DFT results

Q: What does HSE06 give for MgWN2 (space group P63/mmc) ((0001) biaxial strain, ε∥ = +2%, ε⊥ = 0)?
A: The mean nearest-neighbour (NN) spacing is 2.147 Å, the shortest Mg–neighbor distance in the first coordination shell is 2.178 Å and the longest Mg–neighbour distance in the first coordination sphere is 2.178 Å.

Task: estimate the MVS result for CuInSn (space group F-43m) (uniaxial strain ε = +1% along [100]).
Answer: calculated bandgap 0.00 eV

Q: What does PBEsol give for La2CrCu3P4 (space group P-4m2)?
A: The DOS within ~0.2 eV of EF is 0.475 states/eV per atom, the spin polarization near the Fermi level is -5.58 %, the largest atomic spin magnetic moment is 3.076 Bohr magnetons, the magnetocrystalline anisotropy energy (positive for an easy axis) is -0.026 meV/atom, the uniaxial magnetocrystalline anisotropy constant Ku (positive for easy axis) is -0.255 MJ/m³ and the mL (most magnetic element) is -0.012 Bohr magnetons.

Q: What does HSE06 give for Hf3V4N7 (space group C2/m)?
A: The V/N is 10.1 A^3/atom.

Task: estimate the r2SCAN0 result for Sc3Ga2Al2N7 (space group R3m) (uniaxial strain ε = +1.2% along [11-20]).
Answer: calculated direct gap Eg,dir 3.491 eV

Q: What does PBEsol give for PuIr3B2 (space group P6/mmm)?
A: The density is 17.69 g/cm^3, the mean nearest-neighbour (NN) spacing is 2.293 Å, the cell parameter a is 5.618 Å, the unit cell dimension c is 2.893 Å and the ⟨dNN⟩ (Ir site, 4-fold coordination) is 2.173 Å.

Task: estimate the PET-OMat-S+D3(BJ) (machine-learned potential) result for BaPdCl6 (space group R-3m) (remark: without LO-TO splitting).
Answer: highest phonon wavenumber at q = 0 (without LO–TO splitting) 310 cm^-1

Q: What does r2SCAN give for SnTe3 (space group P4/nmm)?
A: The V/N is 32.2 A^3/atom.

Task: estimate the r2SCAN result for BiTl2FeO6 (space group P1) (spins parallel).
Answer: magnetic moment 0.50 μB per atom

Task: estimate the LDA result for Ti2Cu4Ni2B (space group I4/mmm) (remark: doubtful: it includes the strain energy of another functional's geometry).
Answer: formation energy -0.03 eV atom⁻¹

Task: estimate the PBEsol result for Tl2In2SbTe3 (space group Imm2).
Answer: formation energy -0.16 eV atom⁻¹

Task: estimate the SOGGA result for phenanthrene (C14H10) (under an applied pressure of 3 GPa).
Answer: directionally averaged hole effective mass (harmonic mean) 1.671 m0

Q: What does r2SCAN+D3(BJ) give for C7BrF4N (space group Pna21)?
A: The V/N is 13.9 A^3/atom.
As measured, it has a volume of 14.34 Å³/atom (180 K, diffraction).

Task: estimate the MACE-MPA-0 (machine-learned potential) result for Pd9AlSn2 (space group P4/mmm).
Answer: elastic stiffness c44 72.62 GPa, Poisson's ratio (Hill) 0.331, longitudinal wave velocity of the polycrystalline aggregate 4.605 km/s, shear sound speed (polycrystalline) 2.313 km/s and Debye characteristic temperature from elastic data 305.4 K

Q: What does MACE-MPA-0 (machine-learned potential) give for Ca2Ru3O8 (space group C2/m)?
A: The frequency of the lowest Γ-point optical mode (negative values denote imaginary frequencies) is 104.9 cm^-1.

Q: What does HSE06 give for ThTlAuSe3 (space group Cmcm)?
A: The calculated direct gap Eg,dir is 2.410 eV and the median energy of optical transitions is 4.952 eV.